{"compound": "lawrencite (FeCl2)", "space_group": "R-3m", "method": "B3LYP", "formation energy [eV/atom]": -1.28, "experiment": "formation enthalpy -341.79 kJ/mol, or -1.1808 eV/atom (298.15 K)"}
{"compound": "ErBiW2O9", "space_group": "Pnma", "method": "rVV10", "remark": "4f levels left out", "computed least direct gap [eV]": 2.99}
{"compound": "trigonal BiTeI", "space_group": "P3m1", "system": "using the r2SCAN-rVV10 relaxed structure", "method": "PBEsol", "remark": "on the structure from r²SCAN+rVV10", "electronic permittivity": 11.9, "experiment": "electronic permittivity 19 (in the basal plane)"}
{"compound": "Ag2PdO2", "space_group": "Immm", "method": "B3LYP", "computed least direct gap [eV]": 2.46}
{"compound": "monoclinic Ba(IO3)2·H2O", "space_group": "C2/c", "method": "r2SCAN+rVV10, corrected for spin-orbit coupling", "formation energy [eV/atom]": -1.16, "experiment": "formation enthalpy -1337 kJ/mol for Ba(IO3)2(H2O) (monoclinic, 298 K)"}
{"compound": "rhombohedral YbFe2O4", "space_group": "R-3m", "method": "PBE+D3", "remark": "D3 may have made this false", "magnetic moment [μB/atom]": 0.07}
{"compound": "ZnSc2S4", "space_group": "Fd-3m", "method": "r2SCAN+D4", "computed least direct gap [eV]": 0.91, "experiment": "band gap 2.07 eV (powder, diffuse reflectance)"}
{"compound": "orthorhombic Cs2Sb", "space_group": "Pnma", "method": "PBEsol", "volume [Å³/atom]": 46.7, "experiment": "volume 46.27 Å³/atom (diffraction)"}
{"compound": "monoclinic LiSrBO3", "space_group": "P2_1/c", "method": "BLYP", "computed least direct gap [eV]": 4.62}
{"compound": "ilmenite NiTiO3", "method": "BEEF-vdW", "formation energy [eV/atom]": -2.10, "experiment": "formation enthalpy -1202 kJ/mol (298 K, Kubaschewski's thermochemical tables)"}
{"compound": "TaCl5", "space_group": "C2/m", "method": "MACE-MPA-0 (a learned potential that was trained on PBE), at its own relaxed structure and not DFT's", "volume [Å³/atom]": 34.1, "experiment": "volume 26.38 Å³/atom (193 K, diffraction)"}
{"compound": "perovskite YFeO3", "method": "HSE06", "computed least direct gap [eV]": 3.65, "experiment": "band gap 2.58 eV"}